r2SCAN meta-GGA predicts that hexagonal Lu3Pt5 in P-62m has an average volume per atom of 19.2 Å^3/atom.
r2SCAN meta-GGA predicts that tetragonal Pt8Sn in I4/mmm has an average volume per atom of 15.7 Å^3/atom.
r2SCAN meta-GGA gives tetragonal CaPd6Bi in P4/mmm an average volume per atom of 17.1 Å^3/atom.
r2SCAN meta-GGA predicts that triclinic Tm7TiTa8C16 in P-1 has an average volume per atom of 12.5 Å^3/atom.
r²SCAN+rVV10 gives SnNbTe6 in C2/m an average volume per atom of 30.4 Å^3/atom.
r2SCAN meta-GGA predicts that trigonal Ti3VGa2N2 in P3m1 has an average volume per atom of 12.6 Å^3/atom.
In experiments on PdGa5 (I4/mcm), the volume is 17.33 Å³/atom (diffraction). DFT (PBEsol) gives tetragonal PdGa5 in I4/mcm an average volume per atom of 16.9 Å^3/atom.
r²SCAN+rVV10 gives triclinic Al2Si4O10(O2) in P-1 an average volume per atom of 11.9 Å^3/atom.